Computed values

The (100) surface of tetragonal In2AlPSb2 (space group I-4m2) (4.4 Å thin film) was studied in HSE06 hybrid DFT, where its computed band gap equals 1.49 eV.
tetragonal SrMgHfPt2 (space group I-4m2) was studied in HSE06 hybrid DFT, where its computed band gap equals 0.00 eV.
tetragonal ordered PbS0.25Se0.5Te0.25 (space group P4/mmm) was studied in HISS+SOC (remark: doubtful: the gap is so narrow that the bands may be crossed or inverted), where its computed band gap equals 0.06 eV.
Within rev-vdW-DF2, the (001) surface of rock salt TaC (4.4 Å thin film) is found to have a computed band gap of 0.00 eV.
Within HISS, monoclinic Sc2Se3 (space group P2_1/m) is found to have a computed band gap of 2.25 eV. Measurements on Sc2Se3 (Fddd) find a band gap of 2.13 eV.
The (110) surface of half-Heusler ScNiSb (space group F-43m) (8.5 Å film) was studied in DFT (PBEsol) (remark: doubtful: the gap is so narrow that the bands may be crossed or inverted), where its computed band gap equals 0.10 eV. In the lab, bulk ScNiSb (F-43m) shows a band gap of 0.38 eV (Arrhenius fit of resistivity).
Within HSE06 hybrid DFT, cubic Na6TeSeH2 (space group Fm-3m) is found to have a computed band gap of 3.59 eV.
Within HSE12, the (010) surface of orthorhombic MgZn2SSe2 (space group Imm2) (10.0 Å thin film) is found to have a computed band gap of 3.42 eV.
The (100) surface of CaP3 (space group C2/m) (7.9 Å film) was studied in HSE06 hybrid DFT, where its computed band gap equals 0.44 eV.
The (100) surface of monoclinic YSc4AlN6 (space group C2/m) (9.5 Å thin film) was studied in HSE06 hybrid DFT (remark: doubtful: the cell's symmetry or starting geometry may have kept it from a lower structure), where its computed band gap equals 1.56 eV.
Within DFT-LDA, triclinic AgSb2F12 (space group P-1) is found to have a computed band gap of 0.00 eV.
Mg5AgIn4 (space group P4/mmm) was studied in DFT (PBEsol), where its computed band gap equals 0.00 eV.
Within DFT (PBEsol), the (11-20) surface of CaYPt4Sn2 (space group P-6m2) (6.8 Å film) is found to have a computed band gap of 0.00 eV.
Within HSE06 hybrid DFT, monoclinic Pt3Ge2Si2 (space group C2/m) is found to have a computed band gap of 0.00 eV.
The (100) surface of tetragonal SrZnAsF (space group P4/nmm) (4.1 Å thin film) was studied in HSE06 hybrid DFT, where its computed band gap equals 1.65 eV.
Within TASK, a sheet of MgS2C2O6F6 (space group R-3) (2 layers) (remark: doubtful) is found to have a computed band gap of 8.67 eV.
Within PBEsol+DMFT, hexagonal PdAu3 (space group P6_3/mmc) is found to have a computed band gap of 0.00 eV.
Within DFT-LDA, monoclinic Al3BNAs2P (space group Cm) is found to have a computed band gap of 0.00 eV.
Within r2SCAN meta-GGA, the (010) surface of orthorhombic Nb5Cr (space group Cmmm) (6.7 Å thin film) is found to have a computed band gap of 0.00 eV.
Within DFT (PBEsol), orthorhombic GaLuO3 (space group Cmcm) is found to have a computed band gap of 3.29 eV.
Within HSE06 hybrid DFT, the (001) surface of orthorhombic KAu3Sn3 (space group Pmmn) (9.3 Å thin film) is found to have a computed band gap of 0.00 eV.
The (10-10) surface of hexagonal Y3NiGa3Sn2 (space group P-62m) (12.4 Å thin film) was studied in HSE03, where its computed band gap equals 0.00 eV.
Within r2SCAN+SOC, the (010) surface of orthorhombic Hf3P (space group Cmcm) (10.2 Å thin film) is found to have a computed band gap of 0.00 eV.
Within HSE06 hybrid DFT, the (100) surface of orthorhombic Ti5Pd (space group Cmmm) (6.6 Å thin film) is found to have a computed band gap of 0.00 eV.